## (10-10) w-aluminum nitride surface, 10.8 Å film
rVV10 results
calculated VBM–CBM gap: 2.54 eV
observed: bulk AlN (2H, P63mc): band gap = 6.2 eV (300 K)

## SnSi2Ge3N8 (Pm)
PBEsol results
K0: 144 GPa

## Ca2Mg2OF6 (Pmmn)
PBEsol results
average volume per atom: 12.3 Å³ per atom

## PdNiBi2 (P-3m1)
PET-OMat-S (machine-learned potential) results
G_Hill: 31.42 GPa
Hill-averaged Young's modulus: 84.20 GPa
C11: 122.0 GPa
C12: 70.55 GPa
C13: 66.90 GPa
C33: 136.2 GPa

## wurtzite AlSb (P63mc), (11-20) surface, 6.5 Å film
PBEsol results
ionization potential: 5.05 eV
observed: AlSb (phase not stated): ionisation energy = 5.22 eV (photothreshold)

## Ag5HgSn2 (Pm), In incorporated on the Sn sublattice (site 1 of 2), 1 in 8
r2SCAN results
energy of substitution: -0.40 eV

## HfZrC2 (R-3m)
r2SCAN results
electronic density of states near the Fermi level (within about 0.4 eV): 0.136 states/eV per atom

## In2Ga4P5As (Pm), neutral Ga-on-In antisite defect (next to 2 As and 2 P), 24-atom cell, from the pure elements
PBEsol results
ΔEf: -0.48 eV

## Bi3SbS2Te4 (Cm), 2D slab, 1 layer
rev-vdW-DF2 results
remark: doubtful
E_vac − E_CBM: 4.57 eV

## LaSO (Cmce)
PBE results
average volume per atom: 19.7 Å³ per atom
observed: volume = 19.43 Å³/atom (diffraction)

## (110) rutile-type silica surface, 6.0 Å film
rigid-ion Morse (force field) results
surface energy γ: 1.64 J/m^2
observed: SiO2 (amorphous): mean surface energy = 0.259 J/m² (296 K, surface in air, HF solution calorimetry)

## WAlN2 (P3m1)
PBEsol results
K0: 255 GPa

## SnGe2WO8 (Cmm2), Ga incorporated on the Ge sublattice (site 2 of 2), 1 in 4
PBEsol results
energy of substitution: -1.29 eV

## HfPtS2Te2 (Pm)
rev-vdW-DF2 results
electronic density of states near the Fermi level (within about 0.4 eV): 0.238 states/eV per atom

## AlBNSb (P3m1)
PET-OMat-S (machine-learned potential) results
average volume per atom: 14.8 Å³ per atom

## zincblende gallium nitride
PBE0 results
calculated VBM–CBM gap: 3.73 eV
observed: band gap = 3.23 eV (zincblende, direct, modulated photoreflectance)